Within GFN1-xTB (tight binding), Ti<sub>4</sub>CN in I-4m2 is found to have a volume of 12.5 Å³/atom.

the lanthanum iron silicide LaFeSi in P4/nmm ([110] axis strained uniaxially by +1%) was studied in MACE-MPA-0 (machine-learned potential), where its volume equals 19.6 Å³/atom.

Measurements on unstrained CoCr2O4 (Fd-3m) find a volume of 10.34 Å³/atom (diffraction). Within rigid-ion Morse (force field), spinel CoCr<sub>2</sub>O<sub>4</sub> in Fd-3m ((001) plane strained biaxially by -0.8%) is found to have a volume of 10.5 Å³/atom.

Within GGA-PBE, the palladium platinum cobalt oxide PdPtCo<sub>2</sub>O<sub>4</sub> in P2/m is found to have a volume of 10.5 Å³/atom.

ScBa2NbO6 in P4/mmm (+1.5% biaxial strain in the (001) plane) was studied in PET-MAD-S 1.6 (machine-learned potential), where its volume equals 14.3 Å³/atom.

the indium gallium aluminum arsenide In<sub>2</sub>GaAlAs<sub>4</sub> in Pm ((001) plane strained biaxially by +1%) was studied in SevenNet-0 (machine-learned potential), where its volume equals 26.9 Å³/atom.

the nickel hafnium zirconium silicide Ni<sub>4</sub>HfZrSi<sub>4</sub> in Cmmm was studied in GGA-PBEsol, where its volume equals 13.3 Å³/atom.

Experimentally, unstrained MgSiP2 (I-42d) has a volume of 20.65 Å³/atom (diffraction). chalcopyrite MgSiP<sub>2</sub> ([001] axis strained uniaxially by -0.8%) was studied in MACE-MPA-0 (machine-learned potential), where its volume equals 21.1 Å³/atom.

Within GGA-PBEsol, the chromium nickel selenide CrNiSe<sub>2</sub> in P-3m1 is found to have a volume of 15.5 Å³/atom.

Experimentally, unstrained K6Si2O7 (P21/c) has a volume of 17.05 Å³/atom (diffraction). K<sub>6</sub>Si<sub>2</sub>O<sub>7</sub> in P2<sub>1</sub>/c ([010] axis strained uniaxially by +0.8%) was studied in GGA-PBEsol, where its volume equals 16.9 Å³/atom.

Within GGA-PBEsol, the potassium strontium iron arsenide KSrFe<sub>4</sub>As<sub>4</sub> in C2/m ([001] axis strained uniaxially by +0.5%) is found to have a volume of 18.1 Å³/atom.

Within GGA-PBEsol, Mn6GaSn in P-6m2 is found to have a volume of 12.4 Å³/atom.

Experimentally, ScAlO3 (Pnma) has a volume of 9.30 Å³/atom (diffraction). Within SevenNet-l3i5+D3(BJ) (machine-learned potential), the scandium aluminum oxide ScAlO<sub>3</sub> in R3c is found to have a volume of 9.8 Å³/atom.

CdHgSSe in P3m1 was studied in GGA-PBEsol, where its volume equals 26.9 Å³/atom.

Within LDA, PbSi3C2Ge2 in P3m1 is found to have a volume of 15.9 Å³/atom.

the lithium silver palladium hydride LiAg<sub>3</sub>Pd<sub>2</sub>H<sub>4</sub> in Amm2 ([100] axis strained uniaxially by +2%) was studied in GGA-PBE, where its volume equals 11.5 Å³/atom.